## Ti₂Cd (space group No. 139)
r²SCAN results
bulk modulus: 99 GPa

## Ti₂Ni₃Zn (space group No. 164)
r²SCAN results
bulk modulus: 172 GPa

## Mg₂Ag₅Al (space group No. 123)
r²SCAN results
bulk modulus: 90 GPa

## Hf2Mo3Si4 (space group Pnma)
r²SCAN results
bulk modulus: 205 GPa

## D023-ZrGa3 (space group I4/mmm)
r²SCAN results
bulk modulus: 107 GPa

## Sc₆CuAl₃ (space group No. 12)
r²SCAN results
bulk modulus: 78 GPa

## Li₄V₅O₁₀ (space group No. 1)
r2SCAN+U results
bulk modulus: 113 GPa

## YNbN₂ (space group No. 194)
r²SCAN results
bulk modulus: 247 GPa

## rock-salt NbN
r²SCAN results
bulk modulus: 326 GPa
observed: bulk modulus 292 GPa (single crystal, from measured single-crystal elastic constants)

## Ca₃Se₂Cl₂ (space group No. 166)
r2SCAN+rVV10 results
bulk modulus: 31 GPa

## YTa₂N₄ (space group No. 62)
r²SCAN results
bulk modulus: 244 GPa

## CsSH (space group I4/m)
r2SCAN+rVV10 results
bulk modulus: 18 GPa

## ZrCuCd (space group Cmcm)
r²SCAN results
bulk modulus: 96 GPa

## V₃Si (space group No. 86)
r²SCAN results
bulk modulus: 194 GPa
observed: V3Si (Pm-3n): bulk modulus 177 GPa

## In₇GaAs₈ (space group No. 216)
r2SCAN+rVV10 results
bulk modulus: 61 GPa

## CaNiGa4 (space group Cmcm)
r²SCAN results
bulk modulus: 77 GPa

## Y₆Bi₁₇MoO₃₆ (space group No. 1)
r²SCAN results
bulk modulus: 54 GPa

## CsLuHgTe₃ (space group No. 63)
r2SCAN+rVV10 results
bulk modulus: 24 GPa

## NdB₃O₆ (space group No. 15)
r²SCAN results
bulk modulus: 136 GPa

## Gd2Rh2Pb (space group Immm)
r2SCAN+rVV10 results
bulk modulus: 108 GPa

## Zn2Mn2Nb2O9 (space group P-3c1)
r²SCAN results
bulk modulus: 151 GPa

## LiIrGa₂ (space group No. 225)
r2SCAN+rVV10 results
bulk modulus: 147 GPa

## Hf₃Tc₂In (space group No. 123)
r²SCAN results
bulk modulus: 150 GPa

## CaCu2In (space group Pmma)
r²SCAN results
bulk modulus: 65 GPa

## YMnO₃ (space group No. 185)
r²SCAN results
bulk modulus: 167 GPa

## NiRh2O4 (space group I41md)
r2SCAN+U results
bulk modulus: 194 GPa

## TmMnO3 (space group Pnma)
r2SCAN+U results
bulk modulus: 183 GPa

## zircon-type YPO₄
r²SCAN results
bulk modulus: 150 GPa
observed: bulk modulus 149 GPa (zircon, 300 K, synchrotron powder XRD)

## Cu16Zn8Sn7RuSe24S8 (space group P1)
r²SCAN results
bulk modulus: 69 GPa

## Mg₇CrTa₁₆O₄₈ (space group No. 69)
PBEsol results
bulk modulus: 188 GPa

## Sc₂ZnN (space group No. 63)
PBEsol results
bulk modulus: 115 GPa

## LiLaAuGe₂ (space group No. 119)
r²SCAN results
bulk modulus: 82 GPa